DFT results

LaAsO4 (space group I41/a), at 1.5 GPa | PBEsol (remark: without LO-TO splitting) | top optical phonon: 808 cm-1
ferroelectric orthorhombic HfO$_{2}$, (001) biaxial strain, ε = -2% | r2SCAN (remark: without LO-TO splitting) | top optical phonon: 772 cm-1; vs observed: unstrained HfO2 (P21/c): highest zone-centre phonon 773 cm⁻¹ (Raman scattering)
monoclinic AgCoTe$_{4}$ (space group P2/m, no. 10), at p = 1 GPa | r2SCAN (remark: without LO-TO splitting) | top optical phonon: 241 cm-1
BaScAuTe3 (space group P21/m) | PBEsol (remark: without LO-TO splitting) | top optical phonon: 231 cm-1